Computed values

Crystal, Space group, Case, Theory, Result, measured
F3K2NSr2, "R-3m, No. 166", -, HSE06, "calculated smallest direct band-gap energy Eg,dir 2.44 eV", -
ClO4Sb2Yb, "P21/c, No. 14", -, r2SCAN, D_calc 6.61 g/cm³; energy above the convex hull of competing phases 10 meV/atom; cohesion energy 4.54 eV atom⁻¹, -
BaCr2Sb2, "I4/mmm, No. 139", -, r2SCAN+rVV10, net magnetic moment μ 0.00 μ_B/atom, -
Li4Mn3O8, "F222, No. 22", -, r2SCAN, D_calc 4.16 g/cm³; energy above the convex hull of competing phases 67 meV/atom; cohesion energy 4.72 eV atom⁻¹, -
O2RbTl, "R-3m, No. 166", -, r2SCAN, V/N 16.9 Å^3/atom, -
Cl6Li2Tc, "C2/m, No. 12", -, r2SCAN, V/N 22.6 Å^3/atom, -
MnO5V3, "P-1, No. 2", -, r2SCAN+U, V/N 10.8 Å^3/atom, -
F6Li4Mg, "C2, No. 5", -, r2SCAN, D_calc 2.77 g/cm³; energy above the convex hull of competing phases 29 meV/atom; cohesion energy 4.53 eV atom⁻¹, -
Ac2N2Pt, "I4/mmm, No. 139", -, r2SCAN, D_calc 11.44 g/cm³; energy above the convex hull of competing phases -137 meV/atom; cohesion energy 5.74 eV atom⁻¹, -
GeRhTa, "F-43m, No. 216", -, r2SCAN, calculated bandgap 1.31 eV, -
Sc16Ge7Si6, P2/m, -, r2SCAN, formation energy from the elements -0.71 eV atom⁻¹, -
TaOs, Pnma, -, PBE, V/N 16.5 Å^3/atom, -
BrClCsLi, "Cmcm, No. 63", -, r2SCAN+rVV10, V/N 30.9 Å^3/atom, -
CsLuSe2, "P63/mmc, No. 194", -, HSE06, calculated bandgap 2.64 eV, -
CsKPa2Se6, "Fm-3m, No. 225", -, r2SCAN+rVV10, net magnetic moment μ 0.00 μ_B/atom, -
K4O4Pb, "P-1, No. 2", -, PBE, V/N 21.9 Å^3/atom, volume = 20.79 Å³/atom (diffraction)
Ti4Be3Si3, Amm2, -, r2SCAN, formation energy from the elements -0.57 eV atom⁻¹, -
B7MoTaTi, "R-3m, No. 166", -, r2SCAN, formation energy from the elements -0.67 eV atom⁻¹, -
CrCsF3, "I4/mcm, No. 140", -, r2SCAN+U, V/N 16.9 Å^3/atom, -
Re3Rh, "P63/mmc, No. 194", -, r2SCAN, bulk modulus K 355 GPa, -
InIrSc2, "Fm-3m, No. 225", -, r2SCAN, V/N 19.1 Å^3/atom, -
H8RhSr, "I4mm, No. 107", -, r2SCAN, D_calc 3.43 g/cm³; cohesion energy 2.72 eV atom⁻¹; total density of states (TDOS) at EF 0.19 per eV per atom, -
Na4SrSI4, Pmmn, compare: mixture, RPBE against the same mixture, ΔE_RPBE vs. competing-phase mixture 38 meV/atom, -
K2BaPtSe5, P21/m, -, r2SCAN+rVV10, D_calc 5.25 g/cm³; energy above the convex hull of competing phases 57 meV/atom; cohesion energy 3.76 eV atom⁻¹, -
Cs2Ge2O5, "I213, No. 199", -, r2SCAN+U, net magnetic moment μ 0.00 μ_B/atom, -
BeSbTl, "P-6m2, No. 187", -, r2SCAN, formation energy from the elements 0.08 eV atom⁻¹, -
calcite-type VBO3, R-3c, -, r2SCAN+U, "calculated smallest direct band-gap energy Eg,dir 1.21 eV", -
Al2B2BaO7, "R32, No. 155", -, r2SCAN, electronic dielectric permittivity εel (r2SCAN meta-GGA) 2.40, "electronic permittivity = 2.3 (along c, square of the refractive index at the longest measured wavelength)"
Bi2Se5Sn2, "P-3m1, No. 164", -, r2SCAN+rVV10, D_calc 6.90 g/cm³; energy above the convex hull of competing phases 18 meV/atom; cohesion energy 3.28 eV atom⁻¹, Bi2Se5Sn2 (orthorhombic): density = 6.7046 g/cm³ (calculated from X-ray cell)
BFe3Si2Ti3, "P-62m, No. 189", -, PBE, D_calc 5.78 g/cm³; energy above the convex hull of competing phases 47 meV/atom; cohesion energy 5.82 eV atom⁻¹; total density of states (TDOS) at EF 0.27 per eV per atom, -
Li4BaSrTe4, P2/m, -, the Bethe-Salpeter equation (on r2SCAN's bands), energy of the first non-dark singlet exciton relative to the lowest singlet 0.000 meV, -
O4UY, "I41/amd, No. 141", -, r2SCAN, "calculated smallest direct band-gap energy Eg,dir 0.20 eV", -